Simulation summary

RbLiSb2Cl8 [P-1] / r²SCAN+rVV10 / computed SOC-corrected minimum direct gap: 3.46 eV
Cs3Na2NpS6 [C2/m] / r²SCAN+rVV10 / computed SOC-corrected minimum direct gap: 0.35 eV
skutterudite Sn3Ir2Se3 [R-3] / DFT-r2SCAN / computed SOC-corrected minimum direct gap: 0.75 eV
Cs3IrH6 [Fm-3m] / DFT-r2SCAN / computed SOC-corrected minimum direct gap: 2.85 eV
C20H12Br5I [P-1] / r²SCAN+rVV10 / computed SOC-corrected minimum direct gap: 3.30 eV
Tl2SrCdCl6 [R-3] / r²SCAN+rVV10 / computed SOC-corrected minimum direct gap: 4.28 eV
TlLa2AgS4 [Cmcm] / r²SCAN+rVV10 / computed SOC-corrected minimum direct gap: 1.84 eV
AgBi2SbO6 [R3] / DFT-r2SCAN / computed SOC-corrected minimum direct gap: 2.55 eV
PbC2O4·2H2O [Pnma] / r²SCAN+rVV10 / computed SOC-corrected minimum direct gap: 3.28 eV
PbLa2Br8 [C2/m] / r²SCAN+rVV10 / computed SOC-corrected minimum direct gap: 2.85 eV
SrPb2HgF8 [Pmmm] / DFT-r2SCAN / computed SOC-corrected minimum direct gap: 2.90 eV
C2H6BiN9OS [P-1] / r²SCAN+rVV10 / computed SOC-corrected minimum direct gap: 2.66 eV
Sr3TeSe2 [Immm] / r²SCAN+rVV10 / computed SOC-corrected minimum direct gap: 2.53 eV
Na2In2Te3S [C2] / r²SCAN+rVV10 / computed SOC-corrected minimum direct gap: 1.75 eV
Tl2SeCl6 [Fm-3m] / r²SCAN+rVV10 / computed SOC-corrected minimum direct gap: 2.68 eV
Ag25Bi3O18 [P-3] / DFT-r2SCAN / computed SOC-corrected minimum direct gap: 0.43 eV
Sr2BiTaO6 [C2/m] / DFT-r2SCAN / computed SOC-corrected minimum direct gap: 2.30 eV
TlBiCdCl6 [P-31c] / r²SCAN+rVV10 / computed SOC-corrected minimum direct gap: 2.73 eV
PbBi2Ta2O9 [Cmcm] / DFT-r2SCAN / computed SOC-corrected minimum direct gap: 2.78 eV
InSnCl3 [R-3] / r²SCAN+rVV10 / computed SOC-corrected minimum direct gap: 2.86 eV
KLi2CuI4 [I-42m] / r²SCAN+rVV10 / computed SOC-corrected minimum direct gap: 3.05 eV
LaAuTe2 [Pm] / r²SCAN+rVV10 / computed SOC-corrected minimum direct gap: 0.51 eV
WTeSe [P-3m1] / r²SCAN+rVV10 / computed SOC-corrected minimum direct gap: 0.39 eV
Tl3OI [P63/mmc] / r²SCAN+rVV10 / computed SOC-corrected minimum direct gap: 1.30 eV
CdGaTaO5 [C2/c] / DFT-r2SCAN / computed SOC-corrected minimum direct gap: 3.17 eV
Na2PbP4O12 [P4/nbm] / DFT-r2SCAN / computed SOC-corrected minimum direct gap: 5.03 eV
Rb2Na3I5 [C2/m] / r²SCAN+rVV10 / computed SOC-corrected minimum direct gap: 3.87 eV
RhPTe [P21/c] / DFT-r2SCAN / computed SOC-corrected minimum direct gap: 0.57 eV
TaON [I41md] / DFT-r2SCAN / computed SOC-corrected minimum direct gap: 2.30 eV; vs observed: TaON (C2/m): smallest direct gap 2.59 eV (powder, optical)
Tl2BrCl [P4/mmm] / r²SCAN+rVV10 / computed SOC-corrected minimum direct gap: 2.00 eV
Ag3InZrTe4 [P-43m] / r²SCAN+rVV10 / computed SOC-corrected minimum direct gap: 1.52 eV
PbBi6Te10 [R-3m] / r²SCAN+rVV10 / computed SOC-corrected minimum direct gap: 0.09 eV